Computed values

## ScAu4 [#87]
r2SCAN results
density: 15.62 g/cm³
mean distance to the nearest neighbour: 2.886 Å
lattice constant a: 6.611 Å
lattice constant c: 4.053 Å
mean distance from the Sc site to its 12 nearest neighbours: 2.918 Å

## Ge2AlTaO6 [Pmm2]
SevenNet-0 (machine-learned potential) results
remark: without LO-TO splitting
highest zone-center phonon: 776 cm-1

## Ga4NPAs2 [#115]
r2SCAN results
formation energy: -0.31 eV/atom

## Sc2VAlN [#123]
PBEsol+DMFT results
theoretical band gap: 0.00 eV

## Ta3Sn2PbSe6 [#189]
PET-MAD-S 1.6 (machine-learned potential) results
bulk modulus: 56 GPa

## TlAlPAs [R3m]
PBEsol results
volume: 24.9 Å³/atom

## ordered K0.5Rb0.5F2 [#65]
vdW-DF-cx results
highest zone-centre vibration of the computed cell: 416.4 cm⁻¹

## Ag2SiTeO6 [#146]
r2SCAN results
remark: doubtful
mean electronic relative permittivity: 4.151
long-wavelength refractive index (mean over directions): 2.038

## SrMgZn2F8 [#65], ε_biax = +0.8% in the (001) plane
r2SCAN results
volume: 13.2 Å³/atom

## K4ZnSb2 [#166], +2% biaxial strain in (10-10), no Poisson relaxation
PBEsol results
lowest optical phonon at the zone centre (negative if imaginary): 26.43 cm⁻¹

## ZnAl2Se2S2 [#3]
r2SCAN results
mean distance from Se to its 3 nearest neighbours: 2.417 Å
mean distance from S to its 3 nearest neighbours: 2.302 Å

## Ba2CaLaSb2 [#115]
r2SCAN+SOC results
remark: doubtful: the average over energy may be far from the value at the Fermi level itself, and can even change the other way
density of states within about 0.2 eV of the Fermi level: 1.395 states/eV per atom

## cubic TiAl3, strained +1.5% in shear between [110] and [001]
HSEsol results
lowest optical phonon at the zone centre (negative if imaginary): 273.2 cm⁻¹

## Mg2HfO4 [Fd-3m], at 4 GPa
PET-MAD-S 1.6 (machine-learned potential) results
mean lattice thermal conductivity at 300 K: 19.37 W/(m K)
mean lattice thermal conductivity at 300 K with a single isotope of each element: 19.71 W/(m K)

## BaAg2SiSe4 [#23]
PET-OMat-S (machine-learned potential) results
elastic Debye temperature: 169.4 K

## BaMn2Bi2 [#139], 1.5 GPa
BEEF-vdW results
magnetic moment: 0.00 μB/atom

## BaLaS2F [#129], +1% biaxial strain in (100), no Poisson relaxation
revPBE0 results
theoretical smallest direct gap: 2.218 eV
energy relative to the unstrained cell: 1.924 meV/atom
mean in-plane stress, positive in tension: 1.135 GPa

## α-TiPt, ε_biax = -2% in the (001) plane
rev-vdW-DF2 results
density of states within about 0.2 eV of the Fermi level: 0.922 states/eV per atom
mean Fermi velocity: 3.616 10⁵ m/s

## LiIrTe2 [#164], strained +4.5% in shear between [11-20] and [1-100]
r2SCAN results
lowest optical phonon at the zone centre (negative if imaginary): 142.6 cm⁻¹

## Ga2B2N2SbAs [#8]
r2SCAN results
mean distance from Sb to its 3 nearest neighbours: 2.208 Å
mean distance from As to its 3 nearest neighbours: 2.079 Å

## Co2CuAl [#139]
HSE06 results
remark: doubtful: the cell isn't fully relaxed
formation energy: -0.16 eV/atom

## CsKRb2Li4Te4 [#107], ε_biax = -1.5% in the (001) plane
mBJ results
theoretical smallest direct gap: 3.746 eV

## CsCl-type LaAg [Pm-3m]
HSE06 results
volume: 28.4 Å³/atom
experiment: volume 26.58 Å³/atom (diffraction)

## C2H3AgClN [#11], 3 GPa
evGW0@PBEsol results
theoretical smallest direct gap: 5.373 eV